Calculated properties

When cubic perovskite RbMgF3 in Pm-3m is calculated with WC, the volume is 13.5 Å³/atom. We ran SevenNet-0 (machine-learned potential) on PdTi in P4/mmm and found that its bulk modulus is 148 GPa. We ran DFT-PBEsol on rock-salt calcium sulfide in Fm-3m (-1.2% uniaxial deformation along [001]) and found that its volume is 22.1 Å³/atom. In the lab, unstrained CaS (Fm-3m) shows a volume of 23.03 Å³/atom (diffraction). When tetragonal TiInN2 in P4/mmm ((1,1) superlattice) is calculated with DFT-PBEsol, the theoretical band gap is 0.00 eV. We ran SevenNet-l3i5 (machine-learned potential) on hexagonal TiNbAlC in P-6m2 and found that its formation energy is -0.68 eV/atom. When L12 ScGa3 (-1.5% (111) biaxial strain) is calculated with PET-OMAD-S (machine-learned potential), the volume is 16.2 Å³/atom. Experiment gives unstrained ScGa3 (Pm-3m) a volume of 17.17 Å³/atom (diffraction). When tetragonal LuRu2Si2 in I4/mmm is calculated with PET-OMAD-S (machine-learned potential), the shear modulus (Hill average) is 65.17 GPa, the Young's modulus (Hill average) is 172.0 GPa, the elastic constant C11 is 253.6 GPa, the elastic constant C12 is 115.2 GPa, the elastic constant C13 is 114.4 GPa and the elastic constant C33 is 236.5 GPa. When cubic Sc3PbC in Pm-3m is calculated with rev-vdW-DF2, the density of states within about 0.2 eV of the Fermi level is 0.515 states/eV per atom. We ran DFT-PBEsol on VAs in P63/mmc and found that its resistivity times mean free path, ρλ (in the basal plane) is 17.68 10⁻¹⁶ Ω m² and its resistivity times mean free path, ρλ (along c) is 15.51 10⁻¹⁶ Ω m². When SrPb3Te4 in Pm-3m is calculated with DFT-PBE, the bulk modulus is 37 GPa. We ran DFT-PBEsol on cubic lithium sulfide (-1.2% (111) biaxial strain) and found that its lattice constant a is 5.620 Å, its density is 1.719 g/cm³, its mean distance to the nearest neighbour is 2.427 Å, its shortest distance from S to its first shell of neighbours is 2.427 Å, its longest distance from S to its first shell of neighbours is 2.455 Å and its strain normal to the (111) plane is 0.533 %. In experiments on unstrained Li2S (Fm-3m), the density is 1.66 g/cm³. In experiments on unstrained Li2S (antifluorite, Fm-3m), a = 5.708 Å. When cubic K7NaS4 in P-43m is calculated with DFT-PBEsol, the density is 1.850 g/cm³, the mean distance to the nearest neighbour is 3.114 Å, the lattice constant a is 7.252 Å, the mean distance from Na to its 4 nearest neighbours is 3.059 Å and the mean distance from K to its 4 nearest neighbours is 3.153 Å. When CaCu5-type LaCu5 is calculated with PET-OMAD-S (machine-learned potential) (remark: without LO-TO splitting), the highest zone-center phonon is 239 cm-1. We ran PET-OMAD-S (machine-learned potential) on ilmenite-type NaNbO3 in R-3 and found that its elastic constant C44 is 27.13 GPa, its highest zone-centre vibration of the computed cell is 759.6 cm⁻¹, its Poisson's ratio (Hill average) is 0.292, its longitudinal speed of sound in a polycrystal is 5.556 km/s, its transverse speed of sound in a polycrystal is 3.012 km/s and its elastic Debye temperature is 426.7 K. We ran r2SCAN+rVV10 on cubic PtCu3 in Pm-3m (remark: doubtful) and found that its density of states within about 0.2 eV of the Fermi level is 0.421 states/eV per atom and its mean Fermi velocity is 5.606 10⁵ m/s. When cristobalite-like boron phosphate (+1% (001) biaxial strain) is calculated with DFT-PBEsol, the bulk modulus is 55 GPa. In the lab, BPO4 (I-4) shows a bulk modulus of 56 GPa (powder, high-pressure X-ray diffraction). We ran DFT (LDA) on cubic LiMgPdSn in F-43m and found that its formation energy is -0.64 eV/atom. When tetragonal WGeSi in P4/nmm is calculated with DFT-PBEsol, the theoretical band gap is 0.00 eV. We ran DFT-PBEsol on hexagonal CoTe (cobalt(II) telluride) in P6_3/mmc (remark: without LO-TO splitting) and found that its highest zone-center phonon is 244 cm-1. We ran DFT-PBEsol on trigonal SrBi2O6 in P-31m and found that its lowest optical phonon at the zone centre (negative if imaginary) is 81.68 cm⁻¹, its mean lattice thermal conductivity at 300 K is 5.054 W/(m K), its lattice thermal conductivity across the c axis at 300 K is 6.005 W/(m K), its lattice thermal conductivity along the c axis at 300 K is 3.152 W/(m K) and its mean lattice thermal conductivity at 300 K with a single isotope of each element is 5.061 W/(m K). When tetragonal YBi2O4Cl in P4/mmm is calculated with DFT-PBEsol, the theoretical band gap is 1.29 eV. Measurements on it find a band gap of 2.5 eV (powder, diffuse reflectance). When rock-salt scandium arsenide in Fm-3m (external pressure of 15 GPa) is calculated with DFT (LDA) (remark: without LO-TO splitting), the highest zone-center phonon is 318 cm-1. We ran DFT-PBE on GaAlP2 in P-4m2 (+1.2% biaxial strain in the (110) plane) and found that its hole mass (harmonic mean over directions) is 0.271 m_e. We ran PET-OMAD-S (machine-learned potential) on rhombohedral Sb in R-3m (+2% biaxial strain in the (10-10) plane) and found that its energy relative to the unstrained cell is 4.932 meV/atom and its mean in-plane stress, positive in tension is 1.264 GPa. We ran GW (G0W0 from PBE) on antifluorite sodium selenide (-1.5% uniaxial deformation along [001]) and found that its theoretical smallest direct gap is 3.639 eV. We ran DFT-PBEsol on ThCr2Si2-type BaPd2As2 in I4/mmm (remark: without LO-TO splitting) and found that its highest zone-center phonon is 182 cm-1. When fluorite-type nickel disilicide (+3% shear deformation between [001] and [110]) is calculated with DFT-PBEsol, the density of states within about 0.2 eV of the Fermi level is 0.299 states/eV per atom, the mean Fermi velocity is 6.363 10⁵ m/s, the Drude plasma energy (mean over directions) is 5.541 eV, the resistivity times mean free path, ρλ (mean over directions) is 12.73 10⁻¹⁶ Ω m², the energy relative to the unstrained cell is 2.779 meV/atom and the shear stress is 2.363 GPa. When unstrained NiSi2 (Fm-3m) is measured, the plasma energy is 4.6 eV. When C in Fd-3m (+0.8% uniaxial strain along [001]) is calculated with PET-OMAD-S (machine-learned potential) (remark: without LO-TO splitting), the highest zone-center phonon is 1271 cm-1. Experimentally, unstrained C (diamond, Fd-3m) has a highest zone-centre phonon of 1332.3 cm⁻¹ (triply degenerate, only first-order mode, Raman). We ran DFT-r2SCAN on Cu3Au-type Pt3In (-0.5% (001) biaxial strain) and found that its volume is 16.1 Å³/atom. Experimentally, unstrained Pt3In (Pm-3m) has a volume of 15.86 Å³/atom (diffraction). When rock-salt strontium sulfide in Fm-3m (external pressure of 4 GPa) is calculated with DFT-PBEsol, the volume is 24.9 Å³/atom. Experiment gives SrS (Fm-3m) at ambient pressure a volume of 27.26 Å³/atom (diffraction). When tetragonal Ru2GeSi in P4/mmm is calculated with PET-OMat-S (machine-learned potential), the bulk modulus is 226 GPa. When CuRh in P4/mmm is calculated with PET-OMAD-S (machine-learned potential), the transverse speed of sound in a polycrystal is 2.551 km/s and the elastic Debye temperature is 367.7 K.